Simulation summary

Co₂Ni₂PtSi₃ [Pm, monoclinic], constrained to the Co₂Ni₂GeSi₃ lattice
functional: DFT (PBE)
net magnetization: 0.1 μ_B/atom

2H-Ge, external pressure of 4.5 GPa
functional: optB88-vdW
remark: without LO-TO splitting
highest phonon wavenumber at q = 0 (without LO–TO splitting): 295 1/cm
measured: Ge (4-layer polytype, P63/mmc) at ambient pressure: highest zone-centre phonon = 299 cm⁻¹ (powder, Raman)

AlNbO₄ [Imm2, orthorhombic]
functional: DFT (PBE)
calculated smallest direct gap: 3.729 eV

Al₃SbAs₂ [I4̄m2, tetragonal]
functional: r²SCAN+D3(BJ)
remark: doubtful: it includes the strain energy of another functional's geometry
E_f: -0.5 eV atom⁻¹

inverse perovskite LiSrH₃ [Pm3̄m, cubic]
functional: WC
calculated smallest direct gap: 2.733 eV

TiGeO₄ [Cmmm, orthorhombic]
functional: DFT (PBE)
average volume per atom: 10 Å³/atom

H₂CdGeO₄ [Pm, monoclinic]
functional: HSE06@PBE
calculated smallest direct gap: 3.209 eV

In6PAs4Sb [R3]
functional: DFT (PBE)
average volume per atom: 30 Å³/atom

Sc₂AlIn₃N₆ [P1, triclinic], external pressure of 2.5 GPa
functional: DFT (PBE)
average volume per atom: 14 Å³/atom

KSbSe2 [P2/c], +3% uniaxial strain along [001]
functional: DFT (PBE)
distance from antimony to the furthest atom in its first coordination sphere: 2.967 Å
average transverse strain: -0.809 %

TiSiTe, sheet
functional: PET-MAD-S 1.6 (machine-learned potential)
remark: without LO-TO splitting
highest phonon wavenumber at q = 0 (without LO–TO splitting): 361 1/cm

Bi₃SbTe₆ [Pm, monoclinic]
functional: HSE06 hybrid DFT
calculated smallest direct gap: 0.704 eV